First-principles data

hybrid DFT (HSE06) run on Au₂InAg₂Sb (space group P4̄m2) finished: volume = 22.6 Å³ per atom
hybrid DFT (HSE06) run on epsilon-TiO finished: volume = 10.1 Å³ per atom; vs experimental value: TiO (Fm-3m): volume = 9.89 Å³/atom (diffraction)